DFT results

Pd$_5$SnTe$_2$ [#139], +1% biaxial strain in the (001) plane by DFT-LDA => DOS within ~0.2 eV of E$_F$ 0.428 states/eV per atom
Sr$_4$Ag$_3$Sn [#25] by DFT-LDA => DOS within ~0.2 eV of E$_F$ 0.683 states/eV per atom
AgCo4Ni3 [P3m1], -0.75% biaxial strain in the (0001) plane by DFT (PBEsol) => DOS within ~0.2 eV of E$_F$ 1.031 states/eV per atom, degree of spin polarisation around E$_F$ -67.09 %, largest local magnetic moment (spin contribution) 1.717 μ_B, elastic strain energy 1.871 meV/atom, average in-plane stress (tensile positive) -3.677 GPa
NbMnAl [#194], on the lattice of NbMnGa by r2SCAN meta-GGA => DOS within ~0.2 eV of E$_F$ 0.558 states/eV per atom, degree of spin polarisation around E$_F$ 3.35 %, largest local magnetic moment (spin contribution) 3.403 μ_B
ScNiCoGe [#216], at 15 GPa by DFT (PBEsol) => DOS within ~0.2 eV of E$_F$ 0.813 states/eV per atom, avg. Fermi velocity v$_F$ 2.982 10⁵ m/s
TiZrVTe$_6$ [#8] by rVV10 => DOS within ~0.2 eV of E$_F$ 0.620 states/eV per atom, degree of spin polarisation around E$_F$ 58.00 %, largest local magnetic moment (spin contribution) 1.592 μ_B
Ru$_4$CuGa$_5$ [#123] by HSE06 hybrid DFT => DOS within ~0.2 eV of E$_F$ 0.356 states/eV per atom
Rh$_7$Ag [#225] by LDA (VWN) => DOS within ~0.2 eV of E$_F$ 1.601 states/eV per atom
ZrRhAl$_5$ [#123] by DFT (PBEsol) => DOS within ~0.2 eV of E$_F$ 0.327 states/eV per atom, polycrystalline shear modulus in the Voigt-Reuss-Hill approximation 75.52 GPa, Hill-averaged Young's modulus 187.6 GPa, elastic tensor component C$_{11}$ 233.6 GPa, elastic tensor component C$_{12}$ 47.25 GPa, elastic tensor component C$_{13}$ 72.92 GPa
Si$_2$CGe [#26], -1.5% biaxial strain in the (100) plane by DFT (PBEsol) => DOS within ~0.2 eV of E$_F$ 0.062 states/eV per atom, elastic strain energy 6.255 meV/atom, average in-plane stress (tensile positive) -4.627 GPa
Mn$_2$RuZnC [#123], on the lattice of Mn2CoZnC by vdW-DF2 => DOS within ~0.2 eV of E$_F$ 0.897 states/eV per atom, degree of spin polarisation around E$_F$ -21.98 %, largest local magnetic moment (spin contribution) 2.499 μ_B
V$_2$Rh$_2$In [#139] by DFT-LDA => DOS within ~0.2 eV of E$_F$ 0.735 states/eV per atom
Pd$_7$Al [#139], -1.6% biaxial strain in the (001) plane by SCAN+rVV10 => DOS within ~0.2 eV of E$_F$ 1.019 states/eV per atom
Hf$_2$NbSe$_6$ [#12], on the lattice of Hf2VSe6 by rev-vdW-DF2 => DOS within ~0.2 eV of E$_F$ 0.375 states/eV per atom
Y2BiO2 [I4/mmm], +3.6% uniaxial strain along [100], other dimensions held by DFT-LDA => DOS within ~0.2 eV of E$_F$ 0.125 states/eV per atom, uniaxial stress σ (positive in tension) 4.931 GPa
AlB2-type vanadium diboride [#191] by WC => DOS within ~0.2 eV of E$_F$ 0.403 states/eV per atom, avg. Fermi velocity v$_F$ 4.943 10⁵ m/s
TiAuAl [#194] by DFT (PBEsol) => DOS within ~0.2 eV of E$_F$ 0.907 states/eV per atom
Al$_3$As$_2$Sb [#71] by HSE06 hybrid DFT => DOS within ~0.2 eV of E$_F$ 0.249 states/eV per atom
MgSc2Fe [P4/mmm] by WC => DOS within ~0.2 eV of E$_F$ 0.474 states/eV per atom
Mo$_3$Ru$_3$Ga$_2$ [#160] by optB88-vdW => DOS within ~0.2 eV of E$_F$ 0.486 states/eV per atom
Co$_3$Ge$_2$S$_2$ [#166] by DFT-LDA => DOS within ~0.2 eV of E$_F$ 0.691 states/eV per atom, largest local magnetic moment (spin contribution) 0.000 μ_B, degree of spin polarisation around E$_F$ 14.50 %
NaNbF$_3$ [#74] by DFT (PBEsol) (remark: doubtful: a missing or small moment may come from starting with too little spin, or none) => DOS within ~0.2 eV of E$_F$ 0.625 states/eV per atom
ordered CdS$_{0.25}$Se$_{0.5}$Te$_{0.25}$ [#119] by WC => DOS within ~0.2 eV of E$_F$ 0.332 states/eV per atom
VWZn [P3m1], +2% biaxial strain in the (11-20) plane, other dimensions held by r2SCAN meta-GGA => DOS within ~0.2 eV of E$_F$ 0.786 states/eV per atom, avg. Fermi velocity v$_F$ 2.841 10⁵ m/s, elastic strain energy 16.66 meV/atom, average in-plane stress (tensile positive) 8.709 GPa
Ti$_2$InTe$_4$ [#10], on the lattice of Zr2InTe4 by optB88-vdW => DOS within ~0.2 eV of E$_F$ 0.927 states/eV per atom
LaY$_2$RhPd$_2$Al$_3$ [#38], +1.5% uniaxial strain along [001] by WC => DOS within ~0.2 eV of E$_F$ 0.689 states/eV per atom
NbMoIr$_6$ [#187], +2.4% uniaxial strain along [1-100], other dimensions held by DFT-LDA (remark: doubtful: the average over energy may be far from the value at the Fermi level itself, and can even change the other way) => DOS within ~0.2 eV of E$_F$ 0.510 states/eV per atom
PdNiSn$_2$ [#99], +4.5% biaxial strain in the (001) plane by v2-sregTM => DOS within ~0.2 eV of E$_F$ 0.458 states/eV per atom, avg. Fermi velocity v$_F$ 5.231 10⁵ m/s
TiCd3 [Pmmn] by MS0 => DOS within ~0.2 eV of E$_F$ 0.861 states/eV per atom
EuZnSbF [#129] by DFT-LDA => DOS within ~0.2 eV of E$_F$ 2.041 states/eV per atom, degree of spin polarisation around E$_F$ 98.68 %, largest local magnetic moment (spin contribution) 6.783 μ_B
Fe$_4$CoPd$_2$Ni [#139], +2.4% biaxial strain in the (001) plane, other dimensions held by HSE06 hybrid DFT => DOS within ~0.2 eV of E$_F$ 0.349 states/eV per atom, degree of spin polarisation around E$_F$ -54.00 %, largest local magnetic moment (spin contribution) 3.331 μ_B
WV$_2$O$_6$ [#5] by r2SCAN meta-GGA (remark: not the ground state) => DOS within ~0.2 eV of E$_F$ 0.167 states/eV per atom, degree of spin polarisation around E$_F$ 93.29 %, largest local magnetic moment (spin contribution) 1.630 μ_B [measured: WV2O6 (P42/mnm): ordered moment = 0.9 μB (for V, neutron powder diffraction)]